Simulation summary

Within HSE06, monoclinic SiO2 (silicon(IV) oxide) in C2 (biaxial ε_∥ = -2.4%, (010) plane) is found to have a calculated lowest direct band-gap energy E_dir of 7.589 eV. In the lab, unstrained SiO2 (P42/mnm) shows an optical gap of 8.75 eV (single crystal, 290 K, optical absorption threshold). trigonal Nb4S3Se5 in P3m1 was studied in HISS, where its calculated E_g equals 0.0 eV. Within PET-OMAD-S (machine-learned potential), trigonal In2B2NSb3 in P3m1 (remark: without LO-TO splitting) is found to have a highest Γ-point phonon frequency of 585 cm⁻¹. Within PBEsol+DMFT, trigonal MnNi3Ga2 in P-3m1 (biaxial ε_∥ = -1.5%, (0001) plane) is found to have a largest persistent d-electron local moment in the paramagnet of 3.446 μ_B and a maximum short-time (τ = 0) d-shell moment of 3.616 μ_B.